Simulation summary

C36H22Br3N10 (space group No. 2) by r2SCAN+D4 => computed band gap 0.20 eV
Rh4Fe (space group No. 166) by TASK => computed band gap 0.00 eV
V3CoN2 (space group No. 194) by DFT-r2SCAN (remark: doubtful) => computed band gap 0.00 eV
Co2CuSn4 (space group C2/m) by HSE12s => computed band gap 0.00 eV
Hf5C4As (space group No. 71) by DFT-HSE06 => computed band gap 0.00 eV
AgCu2I4 (space group No. 111), under 1 GPa by vdW-DF-cx => computed band gap 0.00 eV
Pb3O4 (space group P42/mbc) by DFT-HSE06 => computed band gap 2.08 eV [lab value: band gap 2.14 eV (red lead)]
InGaAl8As4P6 (space group Pm), -1.5% biaxial strain in the (001) plane by DFT-r2SCAN => computed band gap 1.57 eV
YAgGa (space group C2/m) by DFT-HSE06 => computed band gap 0.00 eV
ScSb2 (space group No. 129) by rVV10 => computed band gap 0.00 eV
ordered Sn0.3125Ge0.625Si0.0625 (space group No. 156) by DFT-HSE06 => computed band gap 0.00 eV
CaZrN2 (space group No. 122) by r2SCANh => computed band gap 3.58 eV
Y2Cu2In (space group No. 127), uniaxial [110] strain of +2.4%, laterally clamped by SG4 => computed band gap 0.00 eV
NaAlW2O8 (space group No. 164) by PBEsol0 => computed band gap 6.93 eV
CsRbCdNiF6 (space group No. 216), ↑↓↑↓ spin stacking of (001) planes by GW (G0W0@r2SCAN) => computed band gap 5.88 eV
Hf2VS5Te (space group No. 156), keeping the Hf2TaS5Te lattice by r2SCAN+rVV10 => computed band gap 0.00 eV
Hf2Ti2Al3 (space group No. 191), uniaxially strained by -1.5% along [1-100] by PBEsol+DMFT => computed band gap 0.00 eV
W3MoO12 (space group I4mm), +2.4% uniaxial strain along [100], other dimensions held by evGW0@r2SCAN => computed band gap 1.13 eV
AgCrTeF2 (space group No. 123), magnetic ordering: 120° spiral by DFT-HSE06 => computed band gap 0.00 eV
NbCo2 (space group No. 194), (10-10) plane strained biaxially by -4.5%, remaining dimensions unchanged by DFT-r2SCAN => computed band gap 0.00 eV [lab value: unstrained NbCo2 (MgCu2 type, Fd-3m): band gap 0 eV (a metal, no gap)]
SnTaMoS6 (space group P3m1), at 4.5 GPa by DFT-r2SCAN => computed band gap 0.00 eV
Ag5S2Cl (space group No. 12) by PBE0-1/3 => computed band gap 3.13 eV
Au2SnBi (space group Pmmn) by rMS-RPBEl => computed band gap 0.00 eV
ordered Sr0.5Ca0.5IrAl3 (space group No. 38) by r2SCAN+rVV10 => computed band gap 0.00 eV
polar orthorhombic ZrO2 by DFT-HSE06 => computed band gap 5.55 eV [lab value: ZrO2 (phase not stated): band gap 5.8 eV]
BeHg4Se3S2 (space group No. 44), under 1 GPa by DFT-PBEsol => computed band gap 0.00 eV
Au2Co2TeO6 (space group No. 12), (010) plane strained biaxially by +4.5%, remaining dimensions unchanged by DFT-HSE06 => computed band gap 1.04 eV
Sn3SSe5 (space group No. 8) by HSE06+D3(BJ) => computed band gap 1.34 eV [lab value: Sn3SSe5 (alloy, P-3m1): optical gap 1.41 eV (300 K, piezoreflectance)]
BaSb (space group No. 189) by PBEsol+D3(BJ) (remark: doubtful: the gap is so narrow that the bands may be crossed or inverted) => computed band gap 0.10 eV
Ta6W5Nb (space group No. 71), ε_biax = -1% in the (001) plane by DFT-r2SCAN => computed band gap 0.00 eV
ZrTaS2Te2 (space group No. 156) by HSE06+D3(BJ) => computed band gap 0.00 eV
BiGaCl6 (space group R-3) by RS-DDH => computed band gap 3.97 eV